First-principles data

crystal & symmetry & system & functional & remark & result & lab value \\
\hline
rhombohedral Si3C(11-20) surface & R3m & 6.8 Å film & GGA-PBEsol & - & density of states within about 0.2 eV of the Fermi level 0.276 states/eV per atom & - \\
rhombohedral nickel carbide & - & substitutional Pt on the Ni site, 1 in 24 & MACE-MPA-0 (machine-learned potential) & - & substitution energy 0.46 eV & - \\
trigonal Pt4O4SeS3 & P3m1 & 2D form, 1 layer & HSE06@PBE & - & calculated band gap 2.34 eV & - \\
YSc3InN5 & I4mm & (110) surface, 9.2 Å film & PET-OMat-S+D3(BJ) (machine-learned potential) & - & surface energy 1.37 J/m2 & - \\
Li9BiSb2 & Immm & - & WC & doubtful: it includes the strain energy of another functional's geometry & formation energy -0.63 eV/atom & - \\
MoCo2B4 & - & (001) film, about 12 Å thick, with Fe for the outermost Co & LDA & - & net magnetic moment 0.16 μB/atom & - \\
Ruddlesden-Popper Sr2FeO4 & - & - & GGA-PBE & - & largest spin moment on one atom 2.753 μB & ordered moment 2.65 μB (for Fe, 1.8 K, neutron powder diffraction) \\
monoclinic Ga2AlB2P5 & Cm & substitutional As on the P site (next to 4 Ga), 1 in 15 & HSE06@PBE & - & calculated widest gap near the Fermi level 1.388 eV; calculated gap between filled and empty levels 1.388 eV & - \\
B1 cesium chloride(001) surface & - & 10.3 Å film & GGA-PBEsol & - & mean distance to the nearest neighbour 3.419 Å; distance between the film's outermost nuclei 6.842 Å; shortest distance between two atoms 3.418 Å & - \\
wurtzite ZnSe & P63mc & (11-20) surface, 10.1 Å film & revPBE+D3(BJ) & - & calculated smallest direct gap 2.017 eV & bulk ZnSe (wurtzite, P63mc): band gap 2.8 eV \\
triclinic ZrBr3Cl & P1 & - & PBE+D3(BJ) & - & energy of mixing from ZrCl4 and ZrBr4 in the P2/c structure 2.231 meV/atom & - \\
CdHg3SeSTe2 & Cm & - & GGA-PBEsol & doubtful: it includes the strain energy of another functional's geometry & energy of mixing from CdHg3Se2Te2 and CdHg3S2Te2 in the Cmm2 structure 0.715 meV/atom & - \\